Simulation summary

compound	symmetry	system	theory	remark	result	lab value
LaY2(11-20)	P-6m2, no. 187	3.6 Å thick	PET-OMat-S (machine-learned potential)	-	surface energy γ 0.96 J m-2	-
MnRe3Ni8In4	Pm-3m	-	SevenNet-l3i5 (machine-learned potential)	-	formation energy from the elements 0.18 eV atom⁻¹	-
δ-Ni2Al3	P-3m1	(0001) surface, 19.7 Å film	PBE	-	work function φ 4.24 eV	-
SrAgSF	P4/nmm, no. 129	-	PET-OMat-S (machine-learned potential)	-	V/N 19.3 Å³/atom	-
Ga5AlP6	P3m1, no. 156	neutral Ga-on-P antisite defect (site 2 of 6), supercell of 36 atoms	r2SCAN+rVV10	doubtful	net μ_spin per cell 0.125 μ_B; maximum site-projected spin moment 0.018 μ_B	-
ordered GaP0.2As0.8	R3m, no. 160	Bi atom occupying an As lattice site (site 1 of 4), 6.25% Bi-doped	PBEsol	-	calculated width of the largest electronic gap close to EF 0.231 eV; calculated electronic gap between occupied and empty levels 0.231 eV	undoped GaP0.2As0.8 (alloy, F-43m): band gap = 1.62 eV (300 K)
SnS2	Fd-3m	-	r2SCAN	-	formation energy from the elements -0.50 eV atom⁻¹	SnS2 (P-3m1): formation enthalpy = -150 kJ/mol, or -0.53 eV/atom (298 K, thermochemical tables)
hcp cadmium	P63/mmc, no. 194	In at a substitutional site, sublattice concentration 1/36	WC	-	density of states within about 0.4 eV of the Fermi energy 0.283 states/eV per atom	-
Sc2InN3	P-3m1, no. 164	neutral vacancy on the N sublattice (next to 6 Sc), biaxially strained by +3% in the (0001) plane ({111} in cubic notation), cell of 24 atoms	LDA	-	avg. 1NN radial relaxation around the defect (+ outward, − inward) 0.078 Å; greatest distance moved by any host atom 0.079 Å	-
Janus SnSSe	P3m1, no. 156	isolated sheet, 4L	PBE+D3(BJ)	-	electron band mass 0.36 m0	-
ordered Cd0.5Zn0.5S(11-20)	P3m1, no. 156	7.9 Å thick	PBE+D4	doubtful: it includes the strain energy of another functional's geometry	surface energy γ 0.50 J m-2	-
PbCdSSe(11-20)	R3m, no. 160	6.1 Å thick	HSE03	-	calculated smallest valence-to-conduction band gap at the same k-point 2.646 eV	-
PbSiGe2(11-20)	R3m, no. 160	4.2 Å thick	PBEsol	-	valence band maximum below the vacuum level 4.71 eV	-
zinc-blende GaSb	F-43m	-	PBEsol	-	lattice constant a 6.111 Å	a = 6.12 Å (zincblende, 293 K)
Al2CTe	R3m	(11-20) surface, 7.3 Å film	PBE	doubtful: it includes the strain energy of another functional's geometry	surface energy γ 0.42 J m-2	-
WGeSi(001)	Cmcm, no. 63	6.9 Å thick	PBEsol	-	avg. NN distance rNN 2.543 Å; film thickness t from the outermost nuclear positions 5.137 Å; shortest interatomic distance d_min 2.488 Å	-
TaNbO5	Cm	-	PBE	-	shortest interatomic distance d_min 1.793 Å	-
Ru2Cu3Al5	P4/mmm, no. 123	-	vdW-DF2	doubtful	density of states within about 0.4 eV of the Fermi energy 0.315 states/eV per atom	-
CoNi4Cu	Cm, no. 8	-	PBEsol	-	density of states within about 0.4 eV of the Fermi energy 1.347 states/eV per atom; spin polarisation of the electronic states near the Fermi level -68.38 %; maximum site-projected spin moment 1.808 μ_B	-
ordered Mo0.25W0.75STe	-	isolated sheet	PET-MAD-S 1.6 (machine-learned potential)	doubtful: the cell and its end members may not have kept one structure	mixing enthalpy ΔH_mix with respect to WSTe and MoSTe in the same 2D structure 2.961 meV/atom	-
B2 ScCu	Pm-3m	-	PBE	-	lattice constant a 3.259 Å; mass density 5.207 g/cc; avg. NN distance rNN 2.822 Å; mean nearest-neighbour (NN) distance of scandium for a coordination number of 8 2.822 Å	a = 3.257 Å (experimental lattice constant quoted from earlier work)
CuCrS2	R3m	(11-20) surface, 3.5 Å film	r2SCAN	-	work function φ 5.01 eV	-
Nb2CN	C2/m, no. 12	-	PBE	-	formation energy from the elements -0.84 eV atom⁻¹	-
AgBP2S6	C2	-	r2SCAN+rVV10	-	V/N 20.7 Å³/atom	-
ordered In0.5Ga0.5N	P3m1, no. 156	-	PBE	-	V/N 13.9 Å³/atom	-
Ga3AlO6	R3	neutral O vacancy (site 2 of 2), 40-atom cell	PBEsol	-	avg. 1NN radial relaxation around the defect (+ outward, − inward) -0.092 Å; greatest distance moved by any host atom 0.325 Å	-
FeSi-type ruthenium monosilicide(001)	-	21.3 Å thick	PBE	-	surface energy γ 2.10 J m-2	-
sodium nitrite(100)	Imm2, no. 44	7.1 Å thick	PBEsol	-	surface energy γ 0.18 J m-2	-
orthorhombic MgSiN2	Pna21	(010) surface, 12.9 Å film	r2SCAN	-	EA 2.11 eV	-
magnesium metagermanate(100)	C2/m, no. 12	6.2 Å thick	r2SCAN	-	EA 4.05 eV	-
LuOs2Si2	I4/mmm	(100) surface, 4.1 Å film	r2SCAN+rVV10	-	work function φ 4.71 eV	-
ordered In0.5Ga0.25Al0.25P	P3m1, no. 156	neutral vacancy on the P sublattice (next to 3 Al and 1 In), supercell of 32 atoms	PBEsol	-	avg. 1NN radial relaxation around the defect (+ outward, − inward) -0.123 Å; greatest distance moved by any host atom 0.748 Å	-